Simulation summary

r2SCAN gives Ge4 Hf1 Nb3 Ta4 (space group Amm2) a density of 11.63 g/cm³, a mean distance to the nearest neighbour of 2.691 Å, a lattice constant a of 5.405 Å, a lattice constant b of 5.406 Å, a lattice constant c of 14.38 Å and a mean distance from Hf to its 5 nearest neighbours of 2.740 Å.
r2SCAN gives Ag2 Cd1 Ge1 Se2 Te2 (space group C2) a density of 5.792 g/cm³, a mean distance to the nearest neighbour of 2.549 Å, a lattice constant a of 13.77 Å, a lattice constant b of 6.134 Å, a lattice constant c of 6.107 Å and a β of the conventional cell of 115.2 °.
PBEsol gives Co2 Eu1 P2 (space group I4/mmm) a density of 7.872 g/cm³, a mean distance to the nearest neighbour of 2.368 Å, a lattice constant a of 3.805 Å, a lattice constant c of 9.666 Å and a mean distance from the Eu site to its 20 nearest neighbours of 3.158 Å. When it is measured, a = 3.76, c = 11.337 Å (ThCr2Si2-type tetragonal, 300 K, powder XRD).
r2SCAN predicts that Mg1 Pd5 Se1 (space group P4/mmm) has a density of 9.433 g/cm³, a mean distance to the nearest neighbour of 2.609 Å, a lattice constant a of 3.988 Å, a lattice constant c of 7.032 Å and a mean distance from the Se site to its 8 nearest neighbours of 2.537 Å.
r2SCAN predicts that As1 Ga2 In2 P3 (space group Pm) has a density of 4.741 g/cm³, a mean distance to the nearest neighbour of 2.422 Å, a lattice constant a of 6.645 Å, a lattice constant b of 4.034 Å, a lattice constant c of 7.016 Å and a β of the conventional cell of 90.10 °.
r²SCAN+rVV10 predicts that Sc2 Se5 Sn2 (space group P-3m1) has a density of 5.215 g/cm³, a mean distance to the nearest neighbour of 2.794 Å, a lattice constant a of 4.011 Å, a lattice constant c of 16.51 Å and a mean distance from the Se site to its first shell of neighbours of 2.861 Å.
r2SCAN gives B4 Hf1 Sc1 (space group Immm) a density of 7.427 g/cm³, a mean distance to the nearest neighbour of 2.046 Å, a lattice constant a of 3.137 Å, a lattice constant b of 5.440 Å, a lattice constant c of 6.988 Å and a mean distance from the Hf site to its 12 nearest neighbours of 2.518 Å.
PBEsol gives Li4BaP2 (space group R-3m) a density of 2.893 g/cm³, a mean distance to the nearest neighbour of 2.628 Å, a lattice constant a of 4.318 Å, a lattice constant c of 24.21 Å and a mean distance from the P site to its 7 nearest neighbours of 2.612 Å.